First-principles data

Sc<sub>4</sub>Zn in I4/mmm was studied in r2SCAN, for the best-conducting or the mean polarisation (remark: above a zero of ε1 at 1.84 eV that is too damped to count), where its energy of the lowest-lying plasmon mode for the most conducting or the mean polarization equals 13.10 eV.

Within r2SCAN meta-GGA, Ca2RuIrO6 in P21/c is found to have a cell volume per atom of 11.4 Å³/atom.

LiGaO2 in Pna21 was studied in HSE06 hybrid DFT, where its calculated minimum direct band gap equals 5.09 eV. When LiGaO2 (Pna21) is measured, the band gap is 5.6 eV (orthorhombic).

Ca<sub>2</sub>V<sub>2</sub>O<sub>7</sub> in P-1 was studied in r2SCAN meta-GGA, where its calculated band gap equals 3.23 eV. As measured, it has a band gap of 2.67 eV (powder, UV-visible absorption edge).

Within r2SCAN meta-GGA, LiAgAl<sub>2</sub>Se<sub>4</sub> in I-4 is found to have a formation energy from the elements of -1.01 eV per atom.

Within r2SCAN meta-GGA, the (111) surface plane of Zr<sub>3</sub>Ge<sub>2</sub> in P4/mbm is found to have a surface energy γ of 1.88 J m⁻².

Within r2SCAN+rVV10, a Lu3NiRhIn4(11-21) slab in P-6, hexagonal (NSP calculation) is found to have a surface energy γ of 1.46 J m⁻².

Within r2SCAN, harmonic, orthorhombic SrHfO<sub>3</sub> in Pnma is found to have a min ω<sub>opt</sub>(Γ) (r2SCAN, < 0 if imaginary) of 87 1/cm, a r2SCAN maximum zone-center phonon frequency without the nonanalytic correction of 814 1/cm, a r2SCAN frequency of the softest cell-doubling mode (imaginary shown as negative) of 61 1/cm, a r2SCAN most negative phonon frequency (0 if no imaginary modes) of 0 1/cm, a r²SCAN maximum phonon frequency ω<sub>max</sub> of 814 1/cm and an avg. phonon freq. (DFT, r2SCAN) of 298 1/cm.

Na<sub>2</sub>ZnGeO<sub>4</sub> in Pc was studied in r2SCAN meta-GGA, where its cell volume per atom equals 13.2 Å³/atom. In the lab, Na2ZnGeO4 (Pc) shows a volume of 13.26 Å³/atom (diffraction).

Within r2SCAN meta-GGA, LuMoSi in Pnma is found to have a principal plasma energy ratio ħω_p,mid/ħω_p,max of 0.81, a solar absorptance of a flat surface of 47 %, a visible light transmittance of a film 10 nm thick of 20 %, a −Re(ε)/Im(ε) at a wavelength of 633 nm of 0.00, a reflectance (633 nm) of 53 % and a polarization contrast in reflectance at 633 nm of 3 points.

BaBi<sub>2</sub>O<sub>4</sub> in C2/m was studied in r2SCAN+rVV10, where its incompressibility equals 29 GPa.

Within r2SCAN+U, CaMn<sub>2</sub>O<sub>4</sub> marokite is found to have an incompressibility of 127 GPa.

Within G₀W₀@r2SCAN (with r2SCAN's spin-orbit coupling added), Zn<sub>2</sub>NCl in Pna2<sub>1</sub> is found to have a calculated min. direct gap (G0W0, incl. SOC) of 4.12 eV and a lowest direct bandgap relative to the fundamental bandgap (one-shot GW with spin-orbit interaction) of 0.00 eV.

Sc<sub>2</sub>ZnN in Cmcm was studied in anisotropic Eliashberg theory in r2SCAN, where its superconducting transition temperature from anisotropic Eliashberg theory in r2SCAN, including any correction for spin-orbit coupling equals 0.2 K.

Sc<sub>2</sub>O in P-3m1 was studied in r2SCAN meta-GGA, where its site magnetic moment (max.) equals 0.27 μ_B, its magnetization equals 0.00 T, its magnitude of the spin polarisation P at the Fermi energy equals 0.00 % and its E(lowest non-FM order) − E(FM) equals -40 meV per magnetic atom.

RbFeTi3O8 in Cm was studied in r2SCAN+U, where its site magnetic moment (max.) equals 3.97 μ_B, its magnetization equals 0.00 T and its E(lowest non-FM order) − E(FM) equals -3 meV per magnetic atom.